[DFT-r2SCAN] rhombohedral DyLiS2 in R-3m: volume per atom = 20.4 Å³/atom
[DFT-r2SCAN] orthorhombic CuGeON in Pmc21: volume per atom = 13.2 Å³/atom
[r2SCAN+rVV10] tetragonal SnBa4S5 in I4: volume per atom = 31.3 Å³/atom
[DFT-r2SCAN] monoclinic Sn3GeO5 in P21: volume per atom = 16.5 Å³/atom
[DFT-r2SCAN] cubic Ir6Ca4O19 in I23: volume per atom = 12.9 Å³/atom
[DFT-r2SCAN] monoclinic AuAg2F8 in C2/m: volume per atom = 14.5 Å³/atom
[DFT-r2SCAN] rhombohedral Tl2Pd3Se2 in R-3m: volume per atom = 21.3 Å³/atom
[r2SCAN+rVV10] tetragonal HfBa2Se4 in I4/mmm: volume per atom = 30.8 Å³/atom
[DFT-r2SCAN] orthorhombic BeZnSe2 in Pna21: volume per atom = 19.8 Å³/atom
[DFT-r2SCAN] tetragonal Ga4MnZnS8 in P-4: volume per atom = 21.4 Å³/atom
[DFT-r2SCAN] hexagonal Ag2P3O9 in P63/mcm: volume per atom = 13.2 Å³/atom
[r2SCAN+U] CaNiF6 in R-3: volume per atom = 12.8 Å³/atom
[DFT-r2SCAN] cubic Ru6Gd4O19 in I23: volume per atom = 11.7 Å³/atom
[r2SCAN+rVV10] monoclinic SnHgCu2Te3Se in Cm: volume per atom = 28.3 Å³/atom
[DFT-r2SCAN] tetragonal PdEu2BaO5 in P4/mbm: volume per atom = 14.5 Å³/atom [observed: volume = 14.40 Å³/atom (diffraction)]
[DFT-r2SCAN] monoclinic CaMgPO4F in C2/c: volume per atom = 11.4 Å³/atom